When Ba2YCu3O7 (Pmmm) is measured, the longitudinal speed of sound is 4.2 km/s (ceramic, 300 K), the transverse speed of sound is 2.6 km/s (ceramic, 300 K) and the Debye temperature is 440 K (specific heat). According to vdW-DF3-opt2, YBCO (Ba2YCu3O7) has a longitudinal acoustic velocity (vL) of 5.66 km s⁻¹, a vT of 3.07 km s⁻¹ and a T_Debye of 428 K.

According to PBEsol, thiospinel CuV2S4 has a longitudinal acoustic velocity (vL) of 5.92 km s⁻¹, a vT of 2.88 km s⁻¹ and a T_Debye of 382 K.

In the lab, CdO (Fm-3m) shows a Debye temperature of 415 K (cubic). At the r2SCAN+rVV10 level, CdO [Fm-3m] shows a longitudinal acoustic velocity (vL) of 5.26 km s⁻¹, a vT of 2.58 km s⁻¹ and a T_Debye of 368 K.

Experimentally, Ti2O3 (R-3c) has a longitudinal speed of sound of 8.535 km/s (α-Al2O3 type, 296 K, Hill average of single-crystal constants, ultrasonic pulse), a transverse speed of sound of 4.529 km/s (α-Al2O3 type, 300 K, Hill average of single-crystal constants, ultrasonic pulse) and a Debye temperature of 674 K (corundum, calorimetric). At the revTPSS level, corundum-type Ti2O3 [R-3c] shows a longitudinal acoustic velocity (vL) of 8.62 km s⁻¹, a vT of 4.37 km s⁻¹ and a T_Debye of 668 K.

Measurements on Os (P63/mmc) find a longitudinal speed of sound of 5750 m/s (polycrystal, 293 K), a transverse speed of sound of 3340 m/s (hcp) and a Debye temperature of 500 K (0 K). At the r2SCAN+rVV10 level, osmium (Os) [P63/mmc] shows a longitudinal acoustic velocity (vL) of 6.03 km s⁻¹, a vT of 3.56 km s⁻¹ and a T_Debye of 488 K.

In the lab, AlAs (F-43m) shows a longitudinal speed of sound of 5.7 km/s (approximate, derived from GaAs/AlAs superlattice line frequencies with elastic model, along growth axis, Raman folded acoustic phonons) and a Debye temperature of 417 K (sphalerite). According to AM05, zinc-blende aluminum arsenide has a longitudinal acoustic velocity (vL) of 5.81 km s⁻¹, a vT of 3.31 km s⁻¹ and a T_Debye of 382 K.

At the revPBE level, NdAlGe [I41md] shows a longitudinal acoustic velocity (vL) of 4.84 km s⁻¹, a vT of 2.88 km s⁻¹ and a T_Debye of 334 K.

Measurements on V2AlC (P63/mmc) find a longitudinal speed of sound of 7.989 km/s (polycrystal, ultrasonic speeds of sound), a transverse speed of sound of 4913 m/s, or 4.913 km/s (211 MAX phase) and a Debye temperature of 696 K (polycrystal, from elastic constants, ultrasonic speeds of sound). According to LAK, 211 MAX phase vanadium aluminum carbide has a longitudinal acoustic velocity (vL) of 8.73 km s⁻¹, a vT of 5.33 km s⁻¹ and a T_Debye of 764 K.